With HSE06, we obtain for Sc3As2Te (C2/m) a calculated band gap of 0.0 eV.
Calculations on a thin (001)-oriented layer of VMo11 (≈13-Å-thick layer, film plane {110} in the underlying cubic frame, outermost Mo exchanged for W) with HSE06 yield a calculated band gap of 0.0 eV.
Calculations on the (001) face of ScCu2Si (Cmcm) (12.6 Å thick film) with HSE06 yield a calculated band gap of 0.0 eV.
Calculations on the (11-20) face of CaTiSb2 (R3m) (4.0 Å thick film) with PBEsol yield a calculated band gap of 0.4 eV.
Calculations on the (11-20) face of CoAg2Cu (R3m) (8.1 Å thick film) with HSE06 yield a calculated band gap of 0.0 eV.
With HSE06, we obtain for chalcopyrite ZnGeSb2 a calculated band gap of 0.5 eV.
Calculations on the (101) face of Ta2VMo3 (P4/mmm) (9.0 Å thick film) with HISS+SOC yield a calculated band gap of 0.0 eV.
With HSE06, we obtain for MgGa5O8 (F-43m) a calculated band gap of 0.0 eV.
Calculations on the (10-10) face of YAuO2 (P63/mmc) (12.2 Å thick film) with PBEsol yield a calculated band gap of 2.5 eV.
With optB88-vdW, we obtain for IrRh3Cu3 (P63/m) a calculated band gap of 0.0 eV.
With HSEsol, we obtain for the (110) face of Ir4Zn5 (I4/mmm) (16.9 Å thick film) a calculated band gap of 0.0 eV.
Calculations on a two-dimensional crystal of delta-gallium selenide (1L nanosheet) with HSE06@PBE yield a calculated band gap of 2.9 eV. When GaSe (P63mc) is measured, the band gap is 3.5 eV (film, 1 layer, 77 K, scanning tunnelling spectroscopy).
Calculations on SrCaSi (F-43m) with PBEsol+D3(BJ) yield a calculated band gap of 0.4 eV.
Calculations on CoGa2Al6 (Immm) with PBEsol yield a calculated band gap of 0.0 eV.
With HSE06, we obtain for the (100) surface of CdZn3O4 (I-42m) (9.4 Å film) a calculated band gap of 1.4 eV. When CdZn3O4 (alloy, P63mc) is measured, the band gap is 2.46 eV (film, near-band-edge luminescence).
Calculations on the (10-10) face of La6In2Al (P-62m) (14.6 Å thick film) with HSE12s yield a calculated band gap of 0.0 eV.